First-principles data

- Pb4SeS3 (space group Pm-3m): PET-OMAD-S (machine-learned potential) average volume per atom 26 Å³ per atom
- ordered Al₀.₂₅Ga₀.₇₅P (space group P4̄3m, No. 215): r²SCAN average volume per atom 20 Å³ per atom
- ordered Mg₀.₅Zn₀.₅O (space group R3m, No. 160): GGA-PBE average volume per atom 12 Å³ per atom
- L10 NiFe (space group P4/mmm, No. 123): EAM (force field) average volume per atom 10 Å³ per atom [measured: volume 11.49 Å³/atom (diffraction)]
- Fe₁₂SnPbBi₂ (space group P6̄m2, No. 187): GGA-PBEsol average volume per atom 14 Å³ per atom
- CuAl2-type Ta₂Ni: GGA-PBE average volume per atom 16 Å³ per atom [measured: volume 15.55 Å³/atom (diffraction)]
- TiTaO₄ (space group Cmmm, No. 65): GGA-PBEsol average volume per atom 11 Å³ per atom
- ordered Ge₀.₂Si₀.₈ (space group C2/m, No. 12): PET-OMat-S (machine-learned potential) average volume per atom 21 Å³ per atom